DFT results

In the lab, TlCl (Pm-3m) shows a volume of 29.68 Å³/atom (diffraction). With PBEsol, we obtain for rock-salt TlCl (Fm-3m) a volume of 31.7 Å³/atom.
With PBEsol, we obtain for tetragonal Rb₂HCl (P4/mmm) an elastic Debye temperature of 185.8 K.
Calculations on orthorhombic H₄Hg₂N₂BrCl (Pmm2) (+2.4% (001) biaxial strain, out-of-plane dimension fixed) with LAK yield an electron effective mass of 0.48 m_e.
Calculations on PtAu2InBi (P3m1) with HISS yield a density of states within about 0.2 eV of the Fermi level of 0.292 states/eV per atom.
With SCAN, we obtain for Pb2Ge2SSe3 (I4/mmm) (at 4 GPa) a volume of 23.7 Å³/atom.
Calculations on tetragonal Ag₂ZnSnS₄ (I-42m) (pressure: 6 GPa) with r2SCAN yield a calculated band gap of 0.80 eV.
Calculations on orthorhombic VPdSi (Pnma) with MACE-MPA-0 (machine-learned potential) yield a lowest optical phonon at the zone centre (negative if imaginary) of 93.87 cm⁻¹.
Calculations on cubic SnTe₂ (Pa-3) ((111) plane strained biaxially by -3%) with r2SCAN (remark: doubtful) yield a density of states within about 0.4 eV of the Fermi level of 0.453 states/eV per atom.
With PBEsol, we obtain for rhombohedral Bi₂RuTiO₆ (R-3m) a formation energy of -1.70 eV/atom.
Calculations on orthorhombic Hg₅STe₄ (Imm2) ((010) plane strained biaxially by +1%) with r2SCAN yield an energy relative to the unstrained cell of 1.397 meV/atom and a mean in-plane stress, positive in tension of 0.676 GPa.
With HSE06, we obtain for orthorhombic KNbO₃ (Amm2) (pressure: 7.5 GPa) an electron effective mass of 0.45 m_e.
Calculations on trigonal LaScAg₂Cd₂P₄ (P3m1) with PBEsol yield an electron effective mass of 0.42 m_e.
Calculations on Au8Zn2Tl (C2/m) with HISS yield a density of states within about 0.4 eV of the Fermi level of 0.220 states/eV per atom.
With PBEsol, we obtain for tetragonal SrCu₂O₂ (I4₁/amd) ((110) plane strained biaxially by +1.5%) a volume of 14.4 Å³/atom.
Calculations on tetragonal BaSr₃S₄ (P4/mmm) with SevenNet-l3i5 (machine-learned potential) yield a shear modulus (Hill average) of 23.98 GPa, a Young's modulus (Hill average) of 61.18 GPa, an elastic constant C11 of 75.34 GPa, an elastic constant C12 of 38.57 GPa, an elastic constant C13 of 21.95 GPa and an elastic constant C33 of 92.93 GPa.
In the lab, unstrained RbF (NaCl structure, Fm-3m) shows a band gap of 10.3 eV. With GW (G₀W₀@PBEsol), we obtain for rock-salt RbF (Fm-3m) (+2% uniaxial strain along [110], other dimensions held) a calculated smallest direct gap of 9.064 eV.